Compound & Space group & System & Method & Remark & Result & experiment \\
\hline
CsAuMgTe2 & Cmme & +3% biaxial strain in the (010) plane, other dimensions held & SevenNet-0 (machine-learned potential) & without LO-TO splitting & highest optical phonon frequency at Γ 231 cm⁻¹ & - \\
Cr$_5$MoSi$_2$ & P$\bar{4}$m2 & - & PBEsol & - & mean atomic volume 12 Å^3/atom & - \\
Pb$_4$ZnS$_4$Te & Imm2 & - & PBEsol & doubtful: the gap is so narrow that the bands may be crossed or inverted & calculated band-gap energy 0.0 eV & - \\
BaTiP$_2$ & R$\bar{3}$m & - & LDA & - & electronic density of states near the Fermi level (within about 0.2 eV) 0.292 states/eV per atom; mean Fermi speed 5.024 10⁵ m/s & - \\
Ca$_4$Mg$_2$Sb$_3$As & Cm & - & mBEEF & - & calculated band-gap energy 1.4 eV & - \\
Mg2ZnO3 & I4/mmm & -1.2% uniaxial strain along [110] & PBEsol & - & lowest q = 0 optical phonon frequency ν$_{opt}$ (minus sign if imaginary) 154.5 cm⁻¹; lattice thermal conductivity at 300 K, averaged over x, y and z 19.85 W/m-K; phonon thermal conductivity κ$_{ph}$ in the plane normal to c at 300 K 22.74 W/m-K; average lattice thermal conductivity of the isotopically pure crystal at 300 K 20.52 W/m-K & - \\
SrHfV$_2$O$_8$ & C2/m & +0.75% strain applied along the [001] axis & PBEsol & - & mean atomic volume 15 Å^3/atom & - \\
TiIrRhIn & I$\bar{4}$m2 & - & PET-OMAD-S (machine-learned potential) & - & compression modulus 204 GPa & - \\
InGa$_2$N$_3$ & I$\bar{4}$m2 & -1.5% strain applied along the [001] axis & HSE06 & - & calculated band-gap energy 1.9 eV & - \\
Rh$_3$Sn & I4/mmm & under biaxial strain of -3% in the (100) plane & rMS-RPBEl & - & calculated band-gap energy 0.0 eV & - \\
Pd2AuZn3 & P4/mmm & at 10 GPa & PET-MAD-S 1.6 (machine-learned potential) & - & lowest q = 0 optical phonon frequency ν$_{opt}$ (minus sign if imaginary) 73.07 cm⁻¹ & - \\
Li$_2$AlInSeS$_3$ & P1 & - & r2SCAN & - & electron effective mass 0.37 m_e & - \\
AlZrIn$_6$ & P4/mmm & - & LDA & - & electronic density of states near the Fermi level (within about 0.2 eV) 0.365 states/eV per atom & - \\
PdInO$_2$ & R$\bar{3}$m & - & SevenNet-0 (machine-learned potential) & - & mean atomic volume 15 Å^3/atom & - \\
Mg$_3$CdHg$_2$S$_6$ & C2/m & - & r2SCAN & - & directionally averaged hole effective mass (harmonic mean) 1.061 m_e & - \\
MgTe & Fm-3m & at 1 GPa & HSE06 & - & calculated minimum direct energy gap 3.100 eV & MgTe (F-43m) at ambient pressure: band gap = 3.6 eV \\
TiNbMoZn & P4mm & - & AM05 & - & electronic density of states near the Fermi level (within about 0.2 eV) 0.838 states/eV per atom; mean Fermi speed 2.783 10⁵ m/s & - \\
Ti3ReNi2 & P4/mmm & -3% uniaxial strain along [100] & MACE-MPA-0 (machine-learned potential) & - & mean atomic volume 14 Å^3/atom & - \\
HfTa$_2$VC$_3$ & R3m & - & SevenNet-0 (machine-learned potential) & - & mean atomic volume 13 Å^3/atom & - \\
Nb$_2$Pd$_2$LiAg & Amm2 & - & r2SCAN & - & mean atomic volume 16 Å^3/atom & - \\
La$_3$Mg$_2$Ga & P$\bar{3}$m1 & - & r2SCAN & - & compression modulus 40 GPa & - \\
BaGa$_2$Te$_4$ & Cccm & - & HSE06 & without LO-TO splitting & highest optical phonon frequency at Γ 239 cm⁻¹ & - \\
RbInS$_2$ & I4/mcm & - & PBEsol & - & C$_{13}$ 8.25 GPa; C$_{33}$ 92.42 GPa; C$_{44}$ 10.43 GPa; polycrystalline Poisson's ratio ν (Hill average) 0.259; longitudinal sound speed in the polycrystalline material 3.276 km s⁻¹; transverse sound velocity v$_t$ of the polycrystalline aggregate 1.869 km s⁻¹ & - \\
SrCuIn$_3$ & I4mm & - & PBEsol & - & calculated band-gap energy 0.0 eV & - \\